Simulation summary

| crystal | symmetry | method | remark | enthalpy of formation [eV per atom] | expt. |
|---|---|---|---|---|---|
| Ga2AlPAs2 | Cm, No. 8 | vdW-DF-cx | - | -0.40 | - |
| ZrAl2Sn | Pmm2, No. 25 | PET-OMat-S (machine-learned potential) | - | -0.18 | - |
| BaSnSO6 | F-43m, No. 216 | MACE-MPA-0 (machine-learned potential) | - | -1.36 | - |
| BaIn2P2 | P63/mmc, No. 194 | DFT (PBEsol) | - | -0.60 | - |
| AuLi2F3 | I4/mmm, No. 139 | DFT (PBE) | - | -1.87 | - |
| IrAl | R-3m | DFT (PBE) | doubtful: it includes the strain energy of another functional's geometry | -0.59 | IrAl (Pm-3m): formation enthalpy -185 kJ/mol (give or take 0.018, by direct synthesis calorimetry) |
| CaZnNI | R3m, No. 160 | DFT-LDA | doubtful: it includes the strain energy of another functional's geometry | -0.85 | - |
| PdCuSn8 | C222, No. 21 | TPSS | doubtful: it includes the strain energy of another functional's geometry | -0.16 | - |
| ordered Rb2S0.5Te0.5 | R-3m, No. 166 | DFT (PBE) | - | -1.00 | - |
| CsNaPdI2Br4 | I-4m2, No. 119 | PET-OMAD-S+D3(BJ) (machine-learned potential) | - | -1.12 | - |
| Mg2SiGeO6 | R3 | DFT (PBE) | - | -2.30 | - |
| Al2B2N3As | P3m1, No. 156 | PBE+D3 | doubtful: it includes the strain energy of another functional's geometry | -0.19 | - |